First-principles data

Pt3PdGe4 [#6], under uniaxial strain of -1% in the [010] direction | DFT (PBE) | volume: 16.8 Å³ per atom
Ni2In-type Rb2S [#194] | SevenNet-l3i5+D3(BJ) (machine-learned potential) | volume: 32.5 Å³ per atom [expt.: Rb2S (Fm-3m): volume = 37.31 Å³/atom (diffraction)]
ZrGeSiO6 [P2] | SCAN | computed smallest direct gap: 5.139 eV
wurtzite CdSe [#186], (11-20) biaxial strain, ε = -0.8% | PET-OMAD-S (machine-learned potential) (remark: without LO-TO splitting) | highest zone-center phonon frequency: 187 cm⁻¹
GaP [#186], using the InP cell parameters | PET-OMat-S (machine-learned potential) | lowest optical phonon at the zone centre (negative if imaginary): 82.10 cm⁻¹
ordered In0.5Al0.5N [#156], +2% biaxial strain parallel to (10-10), zero out-of-plane strain | DFT (LDA) | energy relative to the unstrained cell: 12.09 meV/atom | mean in-plane stress, positive in tension: 7.281 GPa
Ni2AlO4 [#227] | DFT (LDA) | net magnetic moment: 0.43 μB per atom
TiS2 [#194] | PBE+D3(BJ) | density: 3.385 g/cm³ | mean distance to the nearest neighbour: 2.426 Å | lattice constant a: 3.305 Å | lattice constant c: 11.61 Å | shortest distance from Ti to another atom: 2.426 Å [expt.: TiS2 (P-3m1): density = 3.22 g/cm³ (approximate)]
NiMo [#123] | revPBE | resistivity times mean free path, ρλ (in the basal plane): 5.031 10⁻¹⁶ Ω m² | resistivity times mean free path, ρλ (along c): 7.531 10⁻¹⁶ Ω m²
ordered CdS0.25Se0.25Te0.5 [#6] | MACE-MPA-0 (machine-learned potential) (remark: without LO-TO splitting) | highest zone-center phonon frequency: 231 cm⁻¹
Cs3TaO8 [#121] | PET-OMat-S (machine-learned potential) | volume: 20.0 Å³ per atom
InGaAlP3 [#8] | DFT (PBE) | hole mass (harmonic mean over directions): 0.239 m_e
V2HfTa2C5 [#71], (010) biaxial strain, ε = +0.8% | PET-OMat-S (machine-learned potential) | volume: 10.8 Å³ per atom
In6AlAs7 [#119] | PBE0 | computed band gap: 1.25 eV
FeB [#62], under uniaxial strain of +2.4% in the [010] direction | DFT (r2SCAN) | density of states within about 0.2 eV of the Fermi level: 0.628 states/eV per atom | spin polarisation near the Fermi level: -28.71 % | largest spin moment on one atom: 1.818 μB [expt.: unstrained FeB (Pnma): ordered moment = 1.1 μB (for Fe, 4 K, magnetisation)]
ordered In0.5Ga0.5N [#156] | PBEsol+D3 | lowest optical phonon at the zone centre (negative if imaginary): 101.0 cm⁻¹
PbSnO2Se [P4/mmm] | DFT (LDA) | formation energy: -0.84 eV per atom
TiVGe2 [#47], under 6 GPa | DFT (PBEsol) | lattice constant a: 3.459 Å | lattice constant b: 3.720 Å | lattice constant c: 4.412 Å | density: 7.137 g/cm³ | mean distance to the nearest neighbour: 2.540 Å | shortest distance from Ge to its first shell of neighbours: 2.540 Å
V2MnRu [#123], using the V2MnCo cell parameters | vdW-DF-cx | density of states within about 0.2 eV of the Fermi level: 0.729 states/eV per atom | mean Fermi velocity: 3.309 10⁵ m/s
Ni2Cu2N [P4/mmm], -0.8% uniaxial strain along [110] | DFT (PBEsol) | lattice constant a: 3.764 Å | lattice constant c: 3.645 Å | density: 8.311 g/cm³ | mean distance to the nearest neighbour: 2.006 Å | shortest distance from Ni to its first shell of neighbours: 1.823 Å | longest distance from Ni to its first shell of neighbours: 2.679 Å
Ti3NbSi2Ge2 [#47], under 16 GPa | DFT (PBE) | density of states within about 0.2 eV of the Fermi level: 0.572 states/eV per atom
L12 TiPt3, using the TiAl3 cell parameters | SevenNet-0 (machine-learned potential) | shear modulus (Hill average): 51.34 GPa | Young's modulus (Hill average): 142.7 GPa | elastic constant C11: 274.6 GPa | elastic constant C12: 185.0 GPa | elastic constant C44: 56.24 GPa | Poisson's ratio (Hill average): 0.389
ScInN2 [C2/m], -0.8% uniaxial strain along [001] | DFT (PBE) | energy relative to the unstrained cell: 0.703 meV/atom | uniaxial stress, positive in tension: -2.133 GPa
W2HfSnTe8 [#12] | PET-MAD-S 1.6 (machine-learned potential) | volume: 30.3 Å³ per atom
AgAl3 [#65], using the CuAl3 cell parameters | DFT (r2SCAN) (remark: doubtful) | mean Fermi velocity: 10.27 10⁵ m/s
ordered GaP0.5As0.5 [#156] | WC | elastic constant C33: 169.3 GPa | elastic constant C44: 38.29 GPa | Poisson's ratio (Hill average): 0.245 | Vickers hardness (empirical estimate): 7.025 GPa | longitudinal speed of sound in a polycrystal: 5.426 km/s | transverse speed of sound in a polycrystal: 3.153 km/s
Cr3C [#62] | PET-OMat-S (machine-learned potential) | formation energy: -0.13 eV per atom
HfN [#194], ε = +3.6% along [0001], all other strain components zero | DFT (r2SCAN) | lowest optical phonon at the zone centre (negative if imaginary): 114.1 cm⁻¹
ordered In0.75Ga0.25Se0.75S0.25, isolated sheet, -2.4% in-plane biaxial strain | DFT (LDA) (remark: doubtful) | ionization potential: 5.93 eV
CoAl [#166], R-3m ordered phase | DFT (PBE) | density of states within about 0.4 eV of the Fermi level: 0.908 states/eV per atom | spin polarisation near the Fermi level: -38.11 % | largest spin moment on one atom: 0.765 μB
NaAg4Cl5 [#12] | DFT (PBE) | computed smallest direct gap: 1.456 eV
CoIr2Ni5Si8 [#6] | optB88-vdW | density of states within about 0.4 eV of the Fermi level: 0.302 states/eV per atom